DFT results

Compound & Space group & Method & Result & observed \\
\hline
sodium pyrosulphate & No. 2 & HSE06 & calculated minimum vertical gap between the valence and conduction bands 7.50 eV & - \\
PbMg8Cd3S12 & P1 & r2SCANh & calculated minimum vertical gap between the valence and conduction bands 3.10 eV; calculated fundamental gap including spin–orbit effects 2.68 eV; density ρ 3.23 g/cm³; energy above the convex hull of competing phases 55 meV/atom & - \\
monoclinic SrBiO$_{3}$ & - & HSE06 & calculated minimum vertical gap between the valence and conduction bands 2.26 eV; calculated fundamental gap including spin–orbit effects 1.23 eV; density ρ 7.45 g/cm³; energy above the convex hull of competing phases 11 meV/atom & - \\
V$_{3}$SeCl$_{7}$ & No. 156 & HSE06 & calculated minimum vertical gap between the valence and conduction bands 2.15 eV; calculated fundamental gap including spin–orbit effects 2.13 eV & - \\
SnSe$_{5}$ & No. 12 & r2SCAN+rVV10 & calculated minimum vertical gap between the valence and conduction bands 0.96 eV & - \\
Cu$_{2}$HgGeTe$_{4}$ & No. 121 & HSE06+D3 & calculated minimum vertical gap between the valence and conduction bands 0.56 eV; calculated fundamental gap including spin–orbit effects 0.25 eV; density ρ 6.92 g/cm³; energy above the convex hull of competing phases -14 meV/atom & density = 6.783 g/cm³ (stannite, 300 K, X-ray) \\
Cs$_{2}$Te$_{3}$ & No. 36 & HSE06 & calculated minimum vertical gap between the valence and conduction bands 1.26 eV; calculated fundamental gap including spin–orbit effects 1.10 eV & - \\
HfGeTe$_{4}$ & No. 36 & HSE06 & calculated minimum vertical gap between the valence and conduction bands 0.69 eV; calculated fundamental gap including spin–orbit effects 0.49 eV & band gap = 0.6 eV (UV-vis-NIR absorption) \\
oldhamite (calcium monosulfide) & - & HSE06 & calculated minimum vertical gap between the valence and conduction bands 4.32 eV; density ρ 2.59 g/cm³; energy above the convex hull of competing phases -379 meV/atom & smallest direct gap = 5.34 eV, density = 2.58 g/cm³ (oldhamite, 298 K) \\
double perovskite Ba2NiMoO6 & Fm-3m & r2SCAN+U & calculated minimum vertical gap between the valence and conduction bands 2.83 eV & - \\
LiAuI$_{4}$ & No. 14 & HSE06 & calculated minimum vertical gap between the valence and conduction bands 1.33 eV; calculated fundamental gap including spin–orbit effects 0.90 eV & - \\
zinc gallium sulfide & No. 111 & HSE06 & calculated minimum vertical gap between the valence and conduction bands 3.14 eV; density ρ 3.76 g/cm³; energy above the convex hull of competing phases 10 meV/atom & ZnGa2S4 (defect chalcopyrite, I-4): density = 3.8 g/cm³ (structure assignment uncertain) \\
Al8Te12S3 & C2/c & HSE06 & calculated minimum vertical gap between the valence and conduction bands 1.04 eV; calculated fundamental gap including spin–orbit effects 0.99 eV & - \\
SiAs$_{4}$Se$_{8}$ & No. 2 & HSE06 & calculated minimum vertical gap between the valence and conduction bands 1.74 eV & - \\
β-BaV$_{2}$(P$_{2}$O$_{7}$)$_{2}$ & - & r2SCAN+U & calculated minimum vertical gap between the valence and conduction bands 1.60 eV; calculated fundamental gap including spin–orbit effects 1.57 eV & - \\
Ag$_{2}$BeSnS$_{4}$ & No. 121 & HSE06 & calculated minimum vertical gap between the valence and conduction bands 1.47 eV & - \\
Cu$_{2}$HgSiTe$_{3}$S & No. 8 & HSE06 & calculated minimum vertical gap between the valence and conduction bands 0.91 eV; calculated fundamental gap including spin–orbit effects 0.67 eV & - \\
ScNbNi$_{2}$Sn$_{2}$ & No. 160 & r2SCAN & calculated minimum vertical gap between the valence and conduction bands 1.10 eV & - \\
xenotime YPO4 & I41/amd & HSE06 & calculated minimum vertical gap between the valence and conduction bands 8.05 eV; density ρ 4.25 g/cm³; energy above the convex hull of competing phases -173 meV/atom & optical gap = 8.55 eV (powder, 7 K, exciton peak in VUV luminescence excitation spectrum), density = 4.307 g/cm³ (xenotime (zircon type), 299 K, X-ray density, X-ray diffraction) \\
stannite CuZn$_{2}$InSe$_{4}$ & - & HSE06 & calculated minimum vertical gap between the valence and conduction bands 1.43 eV; calculated fundamental gap including spin–orbit effects 1.34 eV; density ρ 5.40 g/cm³; energy above the convex hull of competing phases 4 meV/atom & - \\
SrMgO$_{2}$ & No. 62 & HSE06 & calculated minimum vertical gap between the valence and conduction bands 5.25 eV; calculated fundamental gap including spin–orbit effects 5.24 eV & - \\
Ta$_{2}$Pt$_{3}$S$_{8}$ & No. 55 & HSE06 & calculated minimum vertical gap between the valence and conduction bands 1.41 eV; calculated fundamental gap including spin–orbit effects 1.16 eV & - \\
CdInAsS & R3m & HSE06 & calculated minimum vertical gap between the valence and conduction bands 0.92 eV & - \\
wurtzite indium monoantimonide & - & HSE06 & calculated minimum vertical gap between the valence and conduction bands 0.36 eV; calculated fundamental gap including spin–orbit effects 0.10 eV & InSb (ZnS type, F-43m): band gap = 0.17 eV (298 K) \\